Simulation summary

With LDA, we obtain for NiPtSr (space group Imma) a density of states within about 0.2 eV of the Fermi level of 0.815 states/eV per atom.
Calculations on In2SnSe4 (space group R-3m) with r2SCAN+rVV10 yield a density of 6.084 g/cm³, a mean distance to the nearest neighbour of 2.782 Å, a lattice constant a of 4.028 Å, a lattice constant c of 38.71 Å and a mean distance from the In site to its 6 nearest neighbours of 2.813 Å.
With GGA-PBEsol, we obtain for NaAg2ScCl6 (space group R-3) a bulk modulus of 30 GPa.
With LDA, we obtain for MnP-type IrSi a volume of 13.9 Å³/atom. Measurements on IrSi (Pnma) find a volume of 13.99 Å³/atom (diffraction).
Calculations on HfCaN2 (space group R-3m) with GGA-PBEsol yield a shear modulus (Hill average) of 140.5 GPa, a Young's modulus (Hill average) of 335.5 GPa, an elastic constant C11 of 396.3 GPa, an elastic constant C12 of 88.17 GPa and an elastic constant C13 of 78.38 GPa.
With r²SCAN, we obtain for AlMgB4 (space group P6/mmm) (superlattice period 1 + 1) a density of states within about 0.4 eV of the Fermi level of 0.105 states/eV per atom, a Drude plasma energy (mean over directions) of 6.278 eV, a Drude plasma energy (in the basal plane) of 6.654 eV, a Drude plasma energy (along c) of 5.447 eV, a resistivity times mean free path, ρλ (mean over directions) of 15.19 10⁻¹⁶ Ω m² and a resistivity times mean free path, ρλ (in the basal plane) of 13.95 10⁻¹⁶ Ω m².
Calculations on AgY2Mg (space group Fm-3m) with r²SCAN yield an elastic constant C44 of 32.74 GPa, a Poisson's ratio (Hill average) of 0.318, a longitudinal speed of sound in a polycrystal of 4.122 km/s, a transverse speed of sound in a polycrystal of 2.129 km/s and an elastic Debye temperature of 240.8 K.
With PET-MAD-S 1.6 (machine-learned potential), we obtain for CaSrNCl (space group R3m) an elastic Debye temperature of 395.5 K.